First-principles data

| Compound | Space group | System | experiment | Method | Result |
|---|---|---|---|---|---|
| HfSeTe | P3m1 | ultrathin sheet, 2 layers | - | rev-vdW-DF2 | electronic DOS in a window of about ±0.2 eV centered on the Fermi energy 0.151 states/eV per atom |
| Co3La2 | Cmce | - | ordered moment 0.35 μB (powder, for Co, neutron diffraction) | r2SCAN | electronic DOS in a window of about ±0.2 eV centered on the Fermi energy 0.868 states/eV per atom; spin polarisation near the Fermi level -27.56 %; maximum local spin moment 1.252 μ_B |
| TaNbRu2 | P4/mmm | - | - | PBEsol | electronic DOS in a window of about ±0.2 eV centered on the Fermi energy 0.852 states/eV per atom; avg. Fermi velocity v_F 4.033 10⁵ m/s |
| Sn4Ni3(001) surface | C2/m | 15.3 Å film | - | LDA | electronic DOS in a window of about ±0.2 eV centered on the Fermi energy 0.610 states/eV per atom |
| WZrPdS6 | Cm | - | - | PBE+D3(BJ) | electronic DOS in a window of about ±0.2 eV centered on the Fermi energy 0.184 states/eV per atom |
| NiCoSi4(11-20) surface | R-3m | 3.8 Å film | - | rev-vdW-DF2 | electronic DOS in a window of about ±0.2 eV centered on the Fermi energy 0.503 states/eV per atom |
| NiRuSi4(101) surface | P4/mmm | 6.4 Å film | - | r²SCAN+rVV10 | electronic DOS in a window of about ±0.2 eV centered on the Fermi energy 0.369 states/eV per atom |
| Co2Cu | C2/m | (100) surface, 9.0 Å film | - | LDA | electronic DOS in a window of about ±0.2 eV centered on the Fermi energy 0.992 states/eV per atom; spin polarisation near the Fermi level -60.97 %; maximum local spin moment 1.606 μ_B |